Simulation summary

Crystal  Space group  Functional  Bulk modulus B [GPa]  expt.
intermetallic Sr₂Ag₃Au₂  C2/m, #12  r²SCAN  59  -
intermetallic VCr₃  Immm, #71  r²SCAN  113  -
Ga3Al5  Cmmm  r²SCAN  78  -
Er2ZrS5  Pnma  r²SCAN  93  -
La₅AgS₈ (lanthanum silver sulfide)  I4̄, #82  r²SCAN  69  -
VS₂ (vanadium sulfide)  R3m, #160  r²SCAN+rVV10  49  -
Pb₃(PO₄)₂  C2/c, #15  r²SCAN  42  Pb3(PO4)2 (trigonal high-pressure phase, R-3m): bulk modulus 43.93 GPa (298 K, fit to data at 1.8-6 GPa, extrapolated to zero pressure, compression)
LaCu₄P₃ (lanthanum copper phosphide)  P4/nmm, #129  r²SCAN  115  -
Hf3CAs  Cmcm  r²SCAN  171  -
HfFe₄P₁₂ (hafnium iron phosphide)  Im3̄, #204  r²SCAN  172  -
SrRuO₄ (strontium ruthenium oxide)  I4₁/a, #88  r²SCAN  73  -
ordered inverse spinel Zn₂SnO₄  P4₁22, #91  r²SCAN  164  Zn2SnO4 (inverse cubic spinel, Fd-3m): bulk modulus 150 GPa (300 K, high-pressure synchrotron powder XRD)